Calculated properties

formula; space group; system; theory; remark; result; experiment
orthorhombic InGa₂AlP₄; Amm2, No. 38; -; DFT (PBEsol); -; mean atomic volume 21.4 Å³ per atom; -
rhombohedral Cr₂S₃; R-3, No. 148; -; hybrid DFT (HSE06); -; "theoretical widest band gap in the vicinity of the Fermi level 1.274 eV; theoretical energy separation between the highest filled and lowest empty states 1.274 eV; maximum spin magnetic moment on a single atom 2.607 Bohr magnetons"; band gap 0.98 eV (powder, UV-Vis absorption), ordered moment 1.36 μB (β, for Cr, 4.2 K, Cr II site)
monoclinic PtPdGe₂; P2₁, No. 4; -; DFT (PBEsol); -; "cell length a 5.054 angstrom; b-axis lattice constant 4.879 angstrom; unit-cell parameter c 5.143 angstrom"; -
trigonal ZrAsBr; P3m1, No. 156; 2D sheet, 2-layer-thick film; PET-OMAD-S+D3(BJ) (machine-learned potential); -; cleavage energy 0.66 J/m^2; -
Au2Pb; Fd-3m; -; mBJ; -; theoretical energy separation between the highest filled and lowest empty states 0.000 eV; -
orthorhombic CdSn₅O₆; Pmm2, No. 25; F on the O site (site 1 of 4), substituted fraction x = 1/12; SevenNet-0 (machine-learned potential); doubtful: it includes the strain energy of another functional's geometry; substitutional energy -0.77 eV; -
cubic MoCoSi; F-43m, No. 216; -; DFT (PBE); -; Debye temperature derived from elastic moduli 467.2 K; -
rhombohedral Na₃Ag₂Cl₅; R-3m, No. 166; -; DFT (PBE); -; theoretical bandgap energy 2.65 eV; -